Task: estimate the r²SCAN result for CaGa12O19 [P6_3mc, hexagonal].
Answer: magnetic moment per atom 0.00 μB/atom

In the lab, Fe2Hf (Fd-3m) shows a net moment of 1.12 μB/atom (at 4.2 K).
Q: What does r²SCAN give for C14 Fe2Hf?
A: The magnetic moment per atom is 1.22 μB/atom.

Task: estimate the HSE result for La3YSc4O12 [Pm].
Answer: magnetic moment per atom 0.00 μB/atom

Q: What does r²SCAN give for AsLiV [P4/nmm, tetragonal]?
A: The magnetic moment per atom is 0.00 μB/atom.

Q: What does r²SCAN+D4 give for Bi(HSeO3)(SeO3) [Cc]?
A: The magnetic moment per atom is 0.00 μB/atom.

Q: What does r²SCAN+rVV10 give for Ba3In4O9 [R32, rhombohedral]?
A: The magnetic moment per atom is 0.00 μB/atom.

Q: What does r²SCAN give for As2CrV [Pmc2_1, orthorhombic]?
A: The magnetic moment per atom is 0.00 μB/atom.

Task: estimate the r²SCAN+rVV10 result for chalcopyrite BeSnAs2 [I-42d].
Answer: magnetic moment per atom 0.00 μB/atom

Q: What does r²SCAN+rVV10 give for AsCsNa2O4 [P2_1/m, monoclinic]?
A: The magnetic moment per atom is 0.00 μB/atom.

Q: What does r²SCAN give for ordered Hf0.75Ti0.25N [R-3m, rhombohedral]?
A: The magnetic moment per atom is 0.00 μB/atom.

Q: What does r²SCAN give for Ni4ScSi2 [P4_2/mnm, tetragonal]?
A: The magnetic moment per atom is 0.00 μB/atom.

Q: What does r²SCAN+rVV10 give for SrCaCd [P4/nmm]?
A: The magnetic moment per atom is 0.00 μB/atom.

Task: estimate the r²SCAN result for Ag3Cd2 [Fdd2, orthorhombic].
Answer: magnetic moment per atom 0.00 μB/atom

Task: estimate the r²SCAN result for Cd6O8Sn [Fm-3m, cubic].
Answer: magnetic moment per atom 0.00 μB/atom

Task: estimate the r²SCAN+rVV10 result for rock-salt CdTe [Fm-3m, cubic].
Answer: magnetic moment per atom 0.00 μB/atom

Q: What does r²SCAN give for Ru2Ta [I4/mmm, tetragonal]?
A: The magnetic moment per atom is 0.00 μB/atom.

Q: What does HSE give for O5Pb2W [C2/m, monoclinic]?
A: The magnetic moment per atom is 0.00 μB/atom.

Task: estimate the GGA-PBEsol result for Co3TlZr3 [Cmcm, orthorhombic].
Answer: magnetic moment per atom 0.00 μB/atom

Task: estimate the r²SCAN result for FeCoAl [P3m1].
Answer: magnetic moment per atom 1.10 μB/atom

Task: estimate the vdW-DF3-opt2 result for Ba2Sn [Pnma].
Answer: magnetic moment per atom 0.00 μB/atom

Q: What does HSE give for O6SiSrTe [P312, trigonal]?
A: The magnetic moment per atom is 0.00 μB/atom.

Task: estimate the r²SCAN result for Sc5Se5S2 [C2/m].
Answer: magnetic moment per atom 0.00 μB/atom

Q: What does HSE give for MgO6Pt3 [Cmmm, orthorhombic]?
A: The magnetic moment per atom is 0.00 μB/atom.

Q: What does r²SCAN give for F6K4Zn [R-3c, rhombohedral]?
A: The magnetic moment per atom is 0.00 μB/atom.

Task: estimate the r²SCAN result for AlPdSc2 [P4/mmm, tetragonal].
Answer: magnetic moment per atom 0.00 μB/atom

Q: What does r²SCAN give for rutile GeO2 [P4_2/mnm, tetragonal]?
A: The magnetic moment per atom is 0.00 μB/atom.

Task: estimate the r²SCANh result for CaIn2O4 [P2_1/c, monoclinic].
Answer: magnetic moment per atom 0.00 μB/atom

Q: What does optB86b-vdW give for CaGeTe2 [R-3m, rhombohedral]?
A: The magnetic moment per atom is 0.00 μB/atom.

Task: estimate the r²SCAN result for Ca2Ru3O8 [C2/m].
Answer: magnetic moment per atom 0.00 μB/atom

Task: estimate the r²SCAN result for B2BaO6Pt [R-3, rhombohedral].
Answer: magnetic moment per atom 0.00 μB/atom

Task: estimate the r²SCAN+rVV10 result for InS3Si [P1, triclinic].
Answer: magnetic moment per atom 0.00 μB/atom

Task: estimate the r²SCAN result for AgGaTe2 [I-42d, tetragonal].
Answer: magnetic moment per atom 0.00 μB/atom